DFT results

1. CAl₄Cl₆O (R3m): HSE06 hybrid DFT calculated bandgap 3.35 eV
2. YLaO₃ (R3̄), R3̄-type order, 50% pairs of dissimilar atoms: M06-2X (remark: doubtful: a label or description may not fit the structure that was computed) calculated bandgap 7.66 eV
3. Ti₂LaNaO₆ (P4/mmm): HSE03 calculated bandgap 3.13 eV
4. ordered YSc₀.₅Ga₀.₅N₂ (Pmm2), using the Y₂ScInN₄ cell parameters: HSE06 hybrid DFT calculated bandgap 1.68 eV
5. tetragonal SiS₂, at 6 GPa: DD-PBE0 calculated bandgap 3.59 eV
6. Sn₂TiSe₆ (R3̄), using the TiSn₂S₆ cell parameters: HSE06+D3(BJ) (remark: doubtful) calculated bandgap 0.30 eV
7. InNiSr (Pnma), using the SrPtIn cell parameters: r2SCAN meta-GGA calculated bandgap 0.00 eV
8. CuRuMoW (Pmm2): HSE06 hybrid DFT calculated bandgap 0.00 eV
9. CaCuFeGe2 (I-4m2), +1.2% biaxial strain in the (001) plane: r2SCAN meta-GGA (remark: not the ground state) calculated bandgap 0.00 eV
10. InAuTeSe (P4mm): r2SCAN meta-GGA calculated bandgap 0.00 eV
11. BaGa2B2Se7 (R32): HSE06 hybrid DFT calculated bandgap 2.11 eV
12. ZnGeAs2 (P-4m2): MN12-SX calculated bandgap 0.00 eV; vs measured: ZnGeAs2 (I-42d): band gap = 1.15 eV
13. alpha-VSr₂O₄, (001) plane strained biaxially by +1.5%, remaining dimensions unchanged: PBEsol+DMFT calculated bandgap 0.00 eV; vs measured: VSr2O4 (I4/mmm): band gap = 0.2 eV (film, optical conductivity)
14. Al₃In₃Sb₂As₄ (P3m1): GW (G₀W₀@HSE06) calculated bandgap 1.10 eV
15. GaRu₂La₂Si (P4mm), using the La₂Ru₂SnSi cell parameters: r2SCAN meta-GGA calculated bandgap 0.00 eV
16. Co₃Ni₂Mn (C2/m): HISS calculated bandgap 0.00 eV